DFT results

Cu6MoTi in P4/mmm, tetragonal | LDA | calculated E_gap 0.0 eV
Th3P4-type Zr3N4, -2% isotropic strain within the (001) plane | PET-OMat-S (machine-learned potential) | average volume per atom 11 A^3/atom; vs measured: unstrained Zr3N4 (I-43d): volume = 10.94 Å³/atom (diffraction)